Calculated properties

Q: What does HSE06 give for tetragonal BaAlIn3 [I4mm] (at the lattice parameters of BaMgIn3)?
A: The density of states within about 0.2 eV of the Fermi level is 0.274 states/eV per atom.

Task: estimate the PET-OMat-S (machine-learned potential) result for rhombohedral Rh [R-3m].
Answer: volume 14.1 Å³/atom
Measurements on Rh (Fm-3m) find a volume of 13.75 Å³/atom (diffraction).

Q: What does PET-OMat-S (machine-learned potential) give for tetragonal V4N3 [I4/mmm] (remark: without LO-TO splitting)?
A: The highest zone-center phonon is 652 cm-1.

Q: What does r2SCAN+D3(BJ)-ATM give for L12 NbIr3?
A: The volume is 14.7 Å³/atom.
As measured, NbIr3 (Pm-3m) has a volume of 14.72 Å³/atom (diffraction).

Task: estimate the HSE06 result for monoclinic ordered CdI1.5Cl1.5 [C2] (remark: doubtful: the cell and its end members may not have kept one structure).
Answer: energy of mixing from CdI3 and CdCl3 in the C2 structure -47.89 meV/atom

Task: estimate the PBEsol result for orthorhombic ordered Sr0.75Ca0.25S [Cmmm].
Answer: formation energy -2.20 eV/atom

Task: estimate the HSEsol result for WGe [P213] (-4.5% uniaxial strain along [111]).
Answer: lowest optical phonon at the zone centre (negative if imaginary) 65.46 cm⁻¹

Q: What does HISS give for Ti6Ga2P [P-62m]?
A: The density of states within about 0.2 eV of the Fermi level is 0.533 states/eV per atom.

Task: estimate the LAK result for trigonal BaInGeH [P3m1].
Answer: calculated band gap 0.63 eV

Q: What does r2SCAN give for Ga4AlBN6 [R3] (+2% uniaxial strain along [0001])?
A: The static dielectric constant is 10.2.

Q: What does PET-OMat-S (machine-learned potential) give for TiAgAl [P63/mmc]?
A: The lowest optical phonon at the zone centre (negative if imaginary) is 76.00 cm⁻¹.

Q: What does PET-MAD-S 1.6 (machine-learned potential) give for tetragonal Ru2Al3 [I4/mmm] (+1.12% [100]/[001] shear strain) (remark: without LO-TO splitting)?
A: The highest zone-center phonon is 410 cm-1.

Task: estimate the PBEsol result for KHg2AlS4 [I222] (at 1 GPa).
Answer: volume 24.2 Å³/atom

Q: What does PBEsol give for Ba5SrTe2Se4 [C2/m] (remark: without LO-TO splitting)?
A: The highest zone-center phonon is 150 cm-1.

Task: estimate the AK13 result for orthorhombic Na3H2F [Immm].
Answer: calculated band gap 8.13 eV

Task: estimate the HSE06 result for monoclinic Cs2ScAlTe4 [C2] (+3% biaxial (001) strain at constant perpendicular cell length).
Answer: calculated smallest direct gap 2.900 eV

Q: What does PBEsol give for In2Al3As2Sb3 [Imm2]?
A: The formation energy is -0.16 eV/atom.

Task: estimate the r2SCAN result for YZrCd2 [P4/mmm].
Answer: density of states within about 0.4 eV of the Fermi level 0.836 states/eV per atom and highest zone-centre vibration of the computed cell 175.4 cm⁻¹

Task: estimate the SCAN result for cubic Ir3Rh [Pm-3m].
Answer: density of states within about 0.2 eV of the Fermi level 0.936 states/eV per atom and mean Fermi velocity 6.470 10⁵ m/s

Q: What does LDA give for orthorhombic NbV3Ni8 [Immm] (+1% biaxial (001) strain at constant perpendicular cell length)?
A: The density of states within about 0.4 eV of the Fermi level is 0.801 states/eV per atom.

Task: estimate the PBEsol result for tetragonal Y2HfO3 [I4/mmm] (at the lattice parameters of Y2HfN3) (remark: doubtful: two programs disagree under PBEsol).
Answer: Drude plasma energy (along c) 5.471 eV

Q: What does LDA give for trigonal Ca3Cd2Cu2As4 [P-3m1] (-2.25% biaxial (11-20) strain at constant perpendicular cell length)?
A: The energy relative to the unstrained cell is 10.83 meV/atom and the mean in-plane stress, positive in tension is -3.969 GPa.

Q: What does r2SCAN give for CaMg7O8 [P3m1]?
A: The elastic Debye temperature is 535.6 K.

Q: What does r2SCAN-L give for tetragonal Cs2NaAsBrCl5 [I4mm]?
A: The energy of mixing from Cs2NaAsBr6 and Cs2NaAsCl6 in the Fm-3m structure is 3.228 meV/atom.